At the DFT-PBEsol level, Zn2TaN3 (#12) shows an atomic volume of 10 Å3/atom.
When Cl (Cmce) at ambient pressure is measured, the volume is 29.12 Å³/atom (160 K, diffraction). According to rev-vdW-DF2, Cl (#64) (under 1.5 GPa) has an atomic volume of 23 Å3/atom.
Experimentally, unstrained Nb3Sn (Pm-3n) has a volume of 18.42 Å³/atom (diffraction). At the MACE-MPA-0 (machine-learned potential) level, A15 Nb3Sn ((001) plane strained biaxially by +2%) shows an atomic volume of 20 Å3/atom.
According to optPBE-vdW, WCrNi (#74) ((010) plane strained biaxially by +2%) has an atomic volume of 13 Å3/atom.
According to hybrid DFT (HSE06), K3TaSe4 (#121) has an atomic volume of 42 Å3/atom.
At the SevenNet-l3i5 (machine-learned potential) level, Ge5Si2 (R3m) (at 1.5 GPa) shows an atomic volume of 22 Å3/atom.
According to MACE-MPA-0 (machine-learned potential), SrMn3O4 (#65) has an atomic volume of 15 Å3/atom.
According to DFT (r2SCAN), TiSiO4 (#88) (+4.5% strain applied along the [110] axis) has an atomic volume of 9 Å3/atom.
At the PET-OMat-S (machine-learned potential) level, HfCr4Al3 (#123) shows an atomic volume of 15 Å3/atom.
At the DFT-PBEsol level, In5AlAs4Sb2 (#156) shows an atomic volume of 29 Å3/atom.
At the SOGGA level, AlBiS (#36) ((001) plane strained biaxially by -3%) shows an atomic volume of 25 Å3/atom.
At the EAM (force field) level, Fe2Co5 (#71) shows an atomic volume of 11 Å3/atom.